DFT (LDA) gives BeTe4Zn3 (P-4m2) a calculated E_gap of 1.72 eV.
PET-OMat-S (machine-learned potential) gives Ag3Ca2In (Cm) a cell volume per atom of 24.7 Å³ per atom.
PET-MAD-S 1.6 (machine-learned potential) predicts that moissanite-6H (carborundum) ((10-10) in-plane biaxial strain of +1%, no out-of-plane cell relaxation) has a total energy per atom referenced to zero strain of 3.392 meV atom⁻¹ and an average in-plane stress (σ_xx + σ_yy)/2 (tensile > 0) of 5.146 GPa.
DFT-PBEsol gives Hf3P4ScTi4 (I4mm) a DOS within ~0.4 eV of E_F of 0.542 states/eV per atom.
r2SCAN+rVV10 gives Hf4RhZn (P4/mmm) a calculated E_gap of 0.00 eV.
DFT-r2SCAN gives AgCuSe4SiZn (I-4) (-1% equibiaxial strain in (100)) (remark: without LO-TO splitting) a highest phonon wavenumber at q = 0 (without LO–TO splitting) of 400 cm^-1.
DFT-PBEsol predicts that AsGa4In2NP4 (P1) ((100) in-plane biaxial strain of +1%, no out-of-plane cell relaxation) has a total energy per atom referenced to zero strain of 2.405 meV atom⁻¹ and an average in-plane stress (σ_xx + σ_yy)/2 (tensile > 0) of 1.856 GPa.
PET-MAD-S 1.6 (machine-learned potential) predicts that LaO6PbSb (P312) has a lowest optical phonon frequency at Γ (imaginary shown as negative) of 92.39 cm^-1, an average lattice thermal conductivity at 300 K of 6.074 W/(m·K), a κ_L (⊥ c, 300 K) of 6.540 W/(m·K), a lattice thermal conductivity κ_L along c at 300 K of 5.142 W/(m·K) and a mean κ_lat of the monoisotopic crystal at T = 300 K of 6.084 W/(m·K).
PET-OMat-S (machine-learned potential) gives Ti3MoAl2C2 (P3m1) a cell volume per atom of 13.7 Å³ per atom.
DFT-r2SCAN gives B1 calcium monoselenide a lattice constant a of 5.943 Å, a density ρ of 3.767 g/cm3, a ⟨d_NN⟩ of 2.971 Å, a d_min(Se–first shell) of 2.971 Å and a longest Se bond length in the first coordination shell of 2.971 Å. Measurements on CaSe (Fm-3m) find a = 5.91 Å (host lattice for dilute Eu2+ doping) and a density of 3.8 g/cm³ (cubic, 298 K).
SevenNet-0 (machine-learned potential) gives AgLaSSe (P3m1) a lowest optical phonon frequency at Γ (imaginary shown as negative) of 17.08 cm^-1.
DFT (LDA) predicts that KZnP (P63/mmc) has a cell volume per atom of 22.7 Å³ per atom. Experiment gives KZnP (P63/mmc) a volume of 24.48 Å³/atom (diffraction).